In2Cd5Se8 [#119]
functional: r2SCAN+rVV10
shear modulus: 15 GPa
Young's modulus: 41 GPa

ZrCdBr6 [#163]
functional: r2SCAN+rVV10
shear modulus: 8 GPa
Young's modulus: 21 GPa

Ga4CuPd3 [#146]
functional: r2SCAN
shear modulus: 56 GPa
Young's modulus: 149 GPa

monoclinic ZnP2
functional: r2SCAN
shear modulus: 47 GPa
Young's modulus: 117 GPa
measured: ZnP2 (P43212): shear modulus = 39.3 GPa (by ultrasound, on a single crystal)